double perovskite BYNO, under biaxial strain of -1.5% in the (110) plane
functional: GGA-PBE
mean atomic volume: 15.1 Å3/atom
experiment: unstrained Ba2YNbO6 (Fm-3m): volume = 14.99 Å³/atom (diffraction)

MoP in P-6m2, -1.2% biaxial strain in the (0001) plane
functional: GGA-PBE
mean atomic volume: 14.4 Å3/atom
experiment: unstrained MoP (P-6m2): volume = 14.35 Å³/atom (diffraction)

CaAl2SnO6 in R32
functional: GGA-PBEsol
mean atomic volume: 10.1 Å3/atom

Ba2ZrSnO6 (barium zirconium tin oxide) in P4/mmm, +0.5% [100] uniaxial strain
functional: r²SCAN
mean atomic volume: 14.6 Å3/atom

Ge2Si in Pmn21
functional: LDA
mean atomic volume: 21.4 Å3/atom

As2Ga3InN2 in Pm, under biaxial strain of +2.25% in the (001) plane
functional: WC
mean atomic volume: 18.3 Å3/atom

Cu3GeO4 in Cm, P = 12 GPa
functional: rev-vdW-DF2
mean atomic volume: 9.5 Å3/atom

1T-titanium(IV) sulfide, under biaxial strain of -1% in the (0001) plane
functional: GFN1-xTB (tight binding)
remark: doubtful: it relaxed to a cell whose proportions differ from the given one's by over 8%
mean atomic volume: 17.1 Å3/atom
experiment: unstrained TiS2 (P-3m1): volume = 19.14 Å³/atom (diffraction)

intermetallic MnZn3 in P4/mmm
functional: SevenNet-0 (machine-learned potential)
remark: doubtful
mean atomic volume: 13.8 Å3/atom
experiment: MnZn3 (Pm-3m): volume = 14.38 Å³/atom (diffraction)

AsGa2Sb in P3m1
functional: r2SCAN+D3(BJ)-ATM
mean atomic volume: 25.5 Å3/atom

Bi4SSeTe4 in C2/m, P = 8 GPa
functional: GFN1-xTB (tight binding)
mean atomic volume: 25.4 Å3/atom

CdZn4S5 (cadmium zinc sulfide) in R3m, +1% [0001] uniaxial strain
functional: GGA-PBEsol
mean atomic volume: 20.4 Å3/atom

Au2Bi2Cl2NP in R3m, P = 1.5 GPa
functional: rVV10
mean atomic volume: 24.0 Å3/atom

Ti3W3Ru7 in R3m, +2.4% biaxial strain in the (0001) plane
functional: GGA-PBEsol
mean atomic volume: 15.2 Å3/atom

rock-salt YN in Fm-3m
functional: GGA-PBEsol
mean atomic volume: 14.3 Å3/atom
experiment: volume = 14.50 Å³/atom (diffraction)

FeZn13 in C2/m, +1.5% biaxial strain in the (001) plane
functional: r²SCAN
mean atomic volume: 14.1 Å3/atom
experiment: unstrained FeZn13 (C2/m): volume = 14.66 Å³/atom (293 K, diffraction)

intermetallic WMo in Ama2, +1.2% [010] uniaxial strain
functional: r²SCAN
mean atomic volume: 16.1 Å3/atom

γ-manganese(II) selenide
functional: PET-OMat-S (machine-learned potential)
remark: not the ground state
mean atomic volume: 26.1 Å3/atom
experiment: volume = 24.70 Å³/atom (diffraction)

CSi3 in P3m1, under biaxial strain of -0.5% in the (0001) plane
functional: SevenNet-0 (machine-learned potential)
mean atomic volume: 14.2 Å3/atom

zinc-blende gallium bismuthide in F-43m
functional: GGA-PBE
mean atomic volume: 33.4 Å3/atom

GeSi in Cm
functional: Tersoff (force field)
mean atomic volume: 21.3 Å3/atom

intermetallic Hf2MoMnAl2 in Amm2, under biaxial strain of -1% in the (010) plane
functional: GGA-PBE
mean atomic volume: 16.6 Å3/atom

ZrTi3Mo4Si8 (zirconium titanium molybdenum silicide) in C2, -1.5% [100] uniaxial strain
functional: GGA-PBEsol
mean atomic volume: 14.9 Å3/atom

Ba2TiVS6 (barium titanium vanadium sulfide) in P-3m1
functional: SevenNet-0 (machine-learned potential)
mean atomic volume: 23.2 Å3/atom

intermetallic WMo3Co4 in P-6m2
functional: GGA-PBE
mean atomic volume: 13.3 Å3/atom

Ru2NiSi6 (ruthenium nickel silicide) in P-3m1
functional: LDA
mean atomic volume: 14.0 Å3/atom

PbZn5Se6 (lead zinc selenide) in P3m1
functional: MACE-MPA-0 (machine-learned potential)
mean atomic volume: 26.0 Å3/atom

LuRh3B in Pm-3m
functional: r²SCAN
mean atomic volume: 14.3 Å3/atom
experiment: volume = 14.16 Å³/atom (diffraction)

Pb3HfNb2O9 (lead hafnium niobium oxide) in Cmmm, under biaxial strain of -1% in the (100) plane
functional: WC
mean atomic volume: 13.4 Å3/atom

PtNiSi (platinum nickel silicide) in F-43m, P = 15 GPa
functional: AM05
mean atomic volume: 13.3 Å3/atom

δ-zirconium dihydride
functional: rSCAN
mean atomic volume: 9.1 Å3/atom
experiment: ZrH2 (I4/mmm): volume = 9.09 Å³/atom (diffraction)

AgCuIn4 in I422, +3% uniaxial strain along [001]
functional: GGA-PBEsol
mean atomic volume: 20.6 Å3/atom